Within HSE06, Al5GaN6 (P3m1, No. 156) is found to have a calculated smallest direct gap of 4.601 eV. Within HSE06, CCu2Sc2 (R-3m, No. 166) is found to have a calculated band gap of 0.0 eV. Rh2RuTi3 (P4/mmm, No. 123) was studied in HSE06, where its volume equals 14 Å³ per atom. Within rVV10, MnSn2Te4 (C2/m, No. 12) is found to have a calculated band gap of 0.0 eV. Ta2O5 (tantala) (C2/m, No. 12) was studied in rSCAN (remark: doubtful: a label or description may not fit the structure that was computed), where its calculated band gap equals 3.7 eV. Measurements on Ta2O5 (phase not stated) find a band gap of 4.0 eV. Within r²SCAN, HfMoSn2S8 (C2/m) is found to have a volume of 23 Å³ per atom. Within PBEsol, ZrS (zirconium monosulfide) (P4/nmm, No. 129) (biaxially strained by -1.6% in the (110) plane) is found to have a volume of 17 Å³ per atom. Experiment gives unstrained ZrS (P4/nmm) a volume of 19.88 Å³/atom (diffraction). O6Ra2SeZn (Fm-3m, No. 225) was studied in PET-MAD-S 1.6 (machine-learned potential) (remark: without LO-TO splitting), where its top optical phonon equals 573 cm⁻¹. Within PBEsol, ordered In0.5Ga0.5P0.75As0.25 (P3m1, No. 156) is found to have a calculated band gap of 0.4 eV. Within SevenNet-0 (machine-learned potential), CdAl2O4 (cadmium aluminate) (Pnma, No. 62) is found to have a bulk modulus of 188 GPa. Within HSE06, Al7AsInN5P2 (Pm, No. 6) (-1% axial strain in the [010] direction) is found to have a volume of 14 Å³ per atom. CdAu5Ag2 (Immm) was studied in PBEsol, where its bulk modulus equals 148 GPa.